formula & space group & case & theory & remark & result & measured \\
\hline
HfZrO4 & I41/a & +1.5% uniaxial strain along [001] & GLLB-SC & doubtful & hole mass (harmonic mean over directions) 1.594 m_e & - \\
wurtzite CdS & P6$_3$mc & - & DFT (PBEsol) & - & volume 24.9 Å³ per atom & volume 25.12 Å³/atom (diffraction) \\
rhombohedral Bi & - & at 4.5 GPa & DFT (PBE) & doubtful & density of states within about 0.2 eV of the Fermi level 0.065 states/eV per atom; Drude plasma energy (mean over directions) 2.674 eV; Drude plasma energy (in the basal plane) 2.983 eV; Drude plasma energy (along c) 1.910 eV; resistivity times mean free path, ρλ (mean over directions) 57.80 10⁻¹⁶ Ω m²; resistivity times mean free path, ρλ (in the basal plane) 47.89 10⁻¹⁶ Ω m² & - \\
Sn$_2$CdPb$_3$Se$_6$ & Cmmm & - & DFT (PBEsol) & - & calculated band gap 0.00 eV & - \\
Mo$_2$Nb$_3$ZrN$_6$ & P3m1 & -1.2% biaxial strain in the (0001) plane & DFT (PBE) & - & volume 10.7 Å³ per atom & - \\
PbMg$_7$Se$_6$Te$_2$ & Amm2 & - & DFT-LDA & - & volume 28.8 Å³ per atom & - \\
WMoTe4 & P21/m & +1.5% uniaxial strain along [100] & PBE+D3(BJ) & - & lattice constant a 6.390 Å; lattice constant b 3.470 Å; lattice constant c 13.35 Å; density 8.892 g/cm³; mean distance to the nearest neighbour 2.736 Å; shortest distance from Mo to its first shell of neighbours 2.699 Å & - \\
InGaTe2 & I222 & -0.8% biaxial strain in the (001) plane & MACE-MPA-0 (machine-learned potential) & - & volume 31.1 Å³ per atom & - \\
SnAlPtMn & F$\bar{4}$3m & on the lattice of MnNiAlSn & DFT (PBE) & - & net magnetic moment 0.86 μB per atom & - \\
PbCdLi$_2$ & P$\bar{6}$m2 & - & DFT (PBEsol) & - & density of states within about 0.2 eV of the Fermi level 0.461 states/eV per atom; mean Fermi velocity 8.751 10⁵ m/s & - \\
CrOI & - & sheet & DFT (r2SCAN) & not the ground state & largest spin moment on one atom 2.477 μB & - \\
Ti$_2$Si$_3$C$_5$ & P3m1 & at 5 GPa & DFT (PBEsol) & - & change in volume -2.391 % & - \\